According to GW (G0W0 from PBE), GaB$_{3}$As$_{4}$ in #215 has a calculated band gap of 0.99 eV.

At the PBEsol level, a (11$\bar{2}$0)-oriented CdZnSeTe surface in #160 (film 6.4 angstroms in thickness) shows a calculated band gap of 1.54 eV.

At the LDA level, GeSb$_{2}$SeTe$_{3}$ in #160 shows a calculated band gap of 0.22 eV.

According to PBEsol, a (110)-oriented PtPdSi surface in #216 (film 10.1 angstroms in thickness) has a calculated band gap of 0.00 eV.

At the rev-vdW-DF2 level, a (010)-oriented SnSi$_{3}$CGe$_{3}$ surface in #8 (film 7.6 angstroms in thickness) shows a calculated band gap of 0.00 eV.

At the HSE06 level, an isolated sheet of 6R-lead(II) iodide in #166 (1 monolayer) shows a calculated band gap of 3.34 eV. When PbI2 (P63mc) is measured, the optical gap is 2.58 eV (nanostructure, 3 layers, 3 nm, 4 K, exciton photoluminescence peak wavelength).

According to HSE03, a (11$\bar{2}$0)-oriented lithium aluminum disulfide surface in #156 (film 9.4 angstroms in thickness) has a calculated band gap of 3.07 eV.

At the PBEsol level, a (11$\bar{2}$0)-oriented Ti$_{2}$TaW$_{3}$ surface in #156 (film 4.5 angstroms in thickness) shows a calculated band gap of 0.00 eV.

According to PBEsol, ordered Zn$_{0.25}$Hg$_{0.75}$Te in #215 has a calculated band gap of 0.00 eV.

According to r2SCANh, ordered GaP$_{0.5}$As$_{0.5}$ in #156 has a calculated band gap of 1.62 eV. In experiments on GaP0.5As0.5 (alloy, F-43m), the band gap is 2.0 eV (300 K).

At the PBEsol level, In$_{4}$Al$_{2}$P$_{5}$Sb in #6 shows a calculated band gap of 0.27 eV.

According to LDA, the (10-10) surface of InAlO3 in P63/mmc (8.5 Å film) has a calculated band gap of 1.30 eV.

According to AM05, a (11$\bar{2}$0)-oriented 2H-aluminum phosphide surface (film 3.9 angstroms in thickness) has a calculated band gap of 2.17 eV. In the lab, bulk AlP (F-43m) shows a band gap of 2.45 eV (300 K, indirect absorption edge).

According to LDA, Janus SnSSe in #156 has a calculated band gap of 0.59 eV. Experimentally, SnSSe (alloy, P-3m1) has a band gap of 1.59 eV (nanostructure, diffuse reflectance).

According to SCAN, a slab cut parallel to the (010) plane of silica (≈9 Å thick, O → Se substitution at the outermost O sites) has a calculated band gap of 1.03 eV.

At the PBE level, a (11-20) film of AlCu (about 10 Å thick, with Sn for the outermost Al) shows a calculated band gap of 0.00 eV.